First-principles data

tetragonal CdAs<sub>2</sub> (cadmium diarsenide) (space group I4<sub>1</sub>22), +1% biaxial strain parallel to (110) | r2SCAN | cell volume per atom: 25.8 Å³ per atom
tetragonal silver copper aluminum selenide AgCuAl<sub>2</sub>Se<sub>4</sub> (space group I-42m) | PBEsol (remark: doubtful: it relaxed to a cell whose proportions differ from the given one's by over 8%) | cell volume per atom: 22.6 Å³ per atom
tetragonal intermetallic CoPt<sub>7</sub> (space group I4/mmm), +1.6% biaxial strain parallel to (001) | SevenNet-0 (machine-learned potential) | cell volume per atom: 15.3 Å³ per atom
C6Cl4S4 (space group P21/c), +2.4% uniaxial strain along [001] | r2SCAN+D3(BJ) | cell volume per atom: 20.1 Å³ per atom
tetragonal intermetallic CrRu<sub>8</sub> (space group I4/mmm) | GFN1-xTB (tight binding) | cell volume per atom: 13.7 Å³ per atom
monoclinic C<sub>34</sub>H<sub>28</sub>N<sub>4</sub> (space group C2/m), under 3 GPa | r2SCAN+D3(BJ) | cell volume per atom: 8.3 Å³ per atom [expt.: C34H28N4 (C2/m) at ambient pressure: volume 10.25 Å³/atom (296 K, diffraction)]
cubic manganese zinc scandium selenide MnZnSc<sub>4</sub>Se<sub>8</sub> (space group F-43m) | PBEsol | cell volume per atom: 23.3 Å³ per atom
monoclinic gold germanide Au<sub>5</sub>Ge (space group C2/m) | PET-MAD-S 1.6 (machine-learned potential) (remark: doubtful) | cell volume per atom: 17.9 Å³ per atom
orthorhombic yttrium boride YB (space group Cmcm) | HSE06 | cell volume per atom: 18.4 Å³ per atom
trigonal intermetallic Nb<sub>2</sub>Au<sub>4</sub>Cd<sub>3</sub> (space group P-3m1) | PBEsol | cell volume per atom: 18.0 Å³ per atom
C20H13Br2As (space group P-1) | r2SCAN+D3(BJ) | cell volume per atom: 11.6 Å³ per atom
orthorhombic Ge<sub>3</sub>Ni<sub>2</sub>Si (space group Aem2) | PBEsol | cell volume per atom: 14.2 Å³ per atom
monoclinic MgGeO<sub>3</sub> (magnesium metagermanate) (space group P2<sub>1</sub>/m), uniaxial strain ∥ [010]: -3% | r2SCAN+D3(BJ) | cell volume per atom: 11.6 Å³ per atom [expt.: unstrained MgGeO3 (C2/c): volume 10.88 Å³/atom (293 K, diffraction)]
trigonal Mo<sub>3</sub>S<sub>7</sub>SeV (space group P3m1) | rVV10 | cell volume per atom: 18.7 Å³ per atom
monoclinic rubidium ruthenium sulfide RbRuS<sub>2</sub> (space group C2/c) | r2SCAN | cell volume per atom: 26.2 Å³ per atom
rhombohedral Bi<sub>4</sub>O<sub>3</sub>Te<sub>3</sub> (space group R3m) | r2SCAN+D3(BJ) | cell volume per atom: 24.2 Å³ per atom
monoclinic indium gallium chloride InGaCl<sub>6</sub> (space group C2) | LDA | cell volume per atom: 23.0 Å³ per atom
orthorhombic Ge<sub>2</sub>S<sub>3</sub>Se (space group Pmc2<sub>1</sub>) | PBEsol | cell volume per atom: 19.6 Å³ per atom
orthorhombic intermetallic Cd<sub>5</sub>Cu (space group Cmmm), under 8 GPa | SevenNet-0 (machine-learned potential) | cell volume per atom: 18.3 Å³ per atom
monoclinic cadmium hafnium zirconium nitride Cd<sub>2</sub>HfZrN<sub>4</sub> (space group P2/m) | r2SCAN | cell volume per atom: 12.8 Å³ per atom
orthorhombic intermetallic WRu<sub>2</sub>Co (space group Pmm2) | HSE06 | cell volume per atom: 13.0 Å³ per atom
CoCuSn (space group I4mm), at 8 GPa | HSE06 (remark: doubtful) | cell volume per atom: 15.0 Å³ per atom
MoMnIr6 (space group P-6m2) | PBEsol (remark: not the ground state) | cell volume per atom: 13.9 Å³ per atom
tetragonal SrO<sub>2</sub> (strontium peroxide) (space group I4/mmm), uniaxial strain ∥ [100]: -1% | LDA | cell volume per atom: 13.1 Å³ per atom [expt.: unstrained SrO2 (I4/mmm): volume 13.76 Å³/atom (diffraction)]